Calculated properties

Li3NbO4 (I4/mmm) (at 3 GPa) was studied in DSH, where its computed lowest direct bandgap equals 3.594 eV.

ZrNi2Si2 (I4/mmm) (at a pressure of 10 GPa) was studied in r²SCAN, where its atomic volume equals 12.9 Å³/atom. As measured, ZrNi2Si2 (I4/mmm) at ambient pressure has a volume of 13.61 Å³/atom (diffraction).

Within GGA-PBEsol, Sr3AlO (Pm-3m) is found to have a mean density of states in a window of roughly ±0.2 eV centred on EF of 1.022 states/eV per atom, a shear modulus (VRH average) of 19.18 GPa, an E_Hill of 50.09 GPa, an elastic stiffness c11 of 54.08 GPa, an elastic stiffness c12 of 37.50 GPa and an elastic stiffness c44 of 33.25 GPa.

Ba2La4S5O3 (Cm) was studied in GGA-PBEsol (remark: doubtful: the cell and its end members may not have kept one structure), where its energy relative to the composition-weighted average of BaLa2O4 and BaLa2S4 in their Fd-3m forms equals 20.06 meV/atom.